DFT results

When Si<sub>2</sub>H<sub>8</sub>NO<sub>2</sub>P [P2<sub>1</sub>/c] is calculated with mBEEF (remark: doubtful: it includes the strain energy of another functional's geometry), the formation energy from the elements is -0.6 eV atom⁻¹.
We ran OFR2 on the Ta-Mo-Co-Al compound TaMoCo<sub>4</sub>Al<sub>2</sub> [P4/mmm] and found that its net magnetization is 0.6 μB per atom.
As measured, C5FeO5 (C2/c) at ambient pressure has a volume of 16.01 Å³/atom (diffraction). We ran rVV10 on C<sub>5</sub>FeO<sub>5</sub> [C2/c] (at 4 GPa) and found that its V/N is 13 Å3/atom.
When MnGeSe4 [P2/m] (spins alternating (100) planes) is calculated with HSE06, the calculated energy gap is 0.0 eV.
When SiS2 [P6322] is calculated with r2SCAN+D4, the calculated energy gap is 1.9 eV.
We ran GAM on AlIn<sub>2</sub>N<sub>2</sub>As [P3m1] and found that its calculated energy gap is 0.0 eV.
We ran r2SCAN on Na<sub>4</sub>UO<sub>5</sub> (sodium uranium oxide) [I4/m] (uniaxial strain ε = +2.25% along [001]) and found that its average Poisson strain is -0.752 %.
When sulfur dioxide (SO<sub>2</sub>) [Aea2] (uniaxial strain ε = +1% along [010]) is calculated with evGW0@r2SCAN, the calculated energy gap is 7.5 eV.